DFT results

Crystal, Symmetry, Case, Method, Remark, Calculated band gap [eV], measured
monoclinic C6Br6, No. 14, -, HSE06+D3(BJ), -, 3.35, -
monoclinic K2Hf2O5, No. 12, -, PBEsol+U, -, 3.65, -
tetragonal V2RhPd, No. 123, -, HISS, -, 0.00, -
orthorhombic In3Al2B3P8, No. 16, (010)-plane biaxial strain: -1%, HSE, -, 1.14, -
tetragonal Zr3Ni4Sb2As2, No. 121, -, AM05, -, 0.52, -
PtRhNiAl3, P4mm, "+2.4% uniaxial strain along [110], other dimensions held", LDA, -, 0.00, -
trigonal CuZn5O6, No. 156, -, HSE, -, 0.00, -
PuI3, -, free-standing 2D crystal, HSE, doubtful, 2.24, -
trigonal CsZnInCl6, No. 149, -, HSE, -, 5.25, -
vacancy-ordered double perovskite Cs2TeBr6, -, -, r2SCAN+SOC, -, 2.14, optical gap 2.2 eV (optical)
monoclinic S, No. 14, at p = 8 GPa, rev-vdW-DF2, -, 1.64, S (Fddd) at ambient pressure: band gap 2.5 eV
tetragonal Cs2Cd2PBi, No. 99, lattice fixed to that of Cs2Cd2AsBi, HSE, doubtful, 0.37, -
tetragonal NbPd, No. 129, -, MS-PBEl, -, 0.00, -
triclinic K2H4SnS2O10, No. 2, -, HSE, -, 4.60, -
tetragonal W3MoO12, No. 107, at p = 9 GPa, evGW@r2SCAN, -, 1.49, -
monoclinic Rb2AsSnH, No. 11, -, TPSS, -, 0.63, -
monoclinic Rb2Al2BiAsH2, No. 6, "-2.4% strain along the [010] axis, no transverse cell relaxation", r²SCAN, -, 1.76, -
orthorhombic Pt2Ni3CuAl6, No. 38, -, WC, -, 0.00, -
triclinic C27H22N2O, No. 2, at p = 3 GPa, DD-r2SCANH, -, 3.17, -
tetragonal TaRe2Ga, No. 123, lattice fixed to that of TaMn2Ga, WC, -, 0.00, -
triclinic C8H6O4, No. 2, at p = 4 GPa, HSE06+D3(BJ), -, 3.48, -
trigonal Ti2CoPd2Si4, No. 164, -0.8% [11-20] uniaxial strain, GGA-PBEsol, -, 0.00, -
rhombohedral In2Tl2Al3As7, No. 160, -, r²SCAN, -, 0.00, -
monoclinic PNO2F6, No. 12, at p = 1 GPa, DD-PBE0, -, 9.82, -
rhombohedral Cd2Hg2SSe3, No. 160, -, PBE0, -, 1.09, -
Cd4Cu2S5O, C2/m, at 5 GPa, GGA-PBEsol, -, 0.00, -
cubic Mn3Si, No. 223, lattice fixed to that of Mo3Si, r²SCAN, -, 0.00, "unstrained Mn3Si (Fm-3m): band gap 0 eV (a metal, no gap)"
trigonal MgLaNi2Al2, No. 164, -, HSE, -, 0.00, -
Mo2S2SeTe, P3m1, "-3% biaxial strain in the (0001) plane, other dimensions held", GW (G₀W₀@PBE), -, 1.06, -
CuAlSSe, I212121, -, HSE, -, 2.67, -
trigonal Ti6O, No. 162, -, HSE, -, 0.00, -
monoclinic Ta3SnO8, No. 3, -, LDA+U, -, 0.00, -